Simulation summary

Crystal, Space group, Case, Theory, Remark, Result, experiment
C1 Fe2 Ru1 Zn1, P4/mmm, +2.4% uniaxial strain along [001], PBEsol, -, lattice parameter a 3.747 Å; unit cell dimension c 4.062 Å; crystal density 8.448 g/cc; average nearest-neighbour interatomic distance 2.060 Å; d_min(C–first shell) 1.874 Å; longest C–neighbour distance in the first coordination sphere 2.031 Å, -
Nb3 Se8 Zr1, R-3m, "+2.4% biaxial strain in the (0001) plane, other dimensions held", GFN1-xTB (tight binding), doubtful: it relaxed to a cell whose proportions differ from the given one's by over 8%, "near-Fermi-level density of states (DOS, window half-width ≈ 0.4 eV) 1.165 states/eV per atom; energy relative to the unstrained structure 6.537 meV/atom; ⟨σ∥⟩ (tension positive) 1.789 GPa", -
Cl8 O1 P1 Sb1, Pnma, at 0.5 GPa, HSE06+D3(BJ), -, min. optical phonon freq. at Γ (imag. as negative) 11.14 1/cm, -
Br3 Cs1 Pd1, P63/mmc, -, PBEsol+DMFT, -, calculated band gap Eg 0.36 eV, -
Li7 O6 Ta1, R3, +1.5% shear strain between [11-20] and [1-100], HSE06, doubtful, CBM effective mass 2.48 m_e, -
Ag2 Br5 Hf1 I1, I4mm, -, rev-vdW-DF2, -, formation energy -0.95 eV/atom, -
Mn3B4, Immm, at 8 GPa, SevenNet-l3i5 (machine-learned potential), -, average volume per atom 7.7 Å^3/atom, Mn3B4 (Immm) at ambient pressure: volume 8.24 Å³/atom (diffraction)
Fe2NiPd, P4/mmm, -, PBEsol, -, K0 203 GPa, -
ordered Mg0.2Cd0.8Te, R3m, -, SevenNet-l3i5+D3(BJ) (machine-learned potential), -, min. optical phonon freq. at Γ (imag. as negative) 18.50 1/cm, -
C2 N2 Ti1 W3, P3m1, -, PBEsol, -, average volume per atom 10.1 Å^3/atom, -
Fe5 Nb4 Sc1, P4/mmm, +1.2% uniaxial strain along [100], r2SCAN, -, "near-Fermi-level density of states (DOS, window half-width ≈ 0.2 eV) 0.693 states/eV per atom; spin polarisation of the electronic states near the Fermi level 53.05 %; maximum local spin moment 1.651 μ_B", -
Ca4 Mg1 Te5, R-3m, -, PBEsol, -, formation energy -1.48 eV/atom, -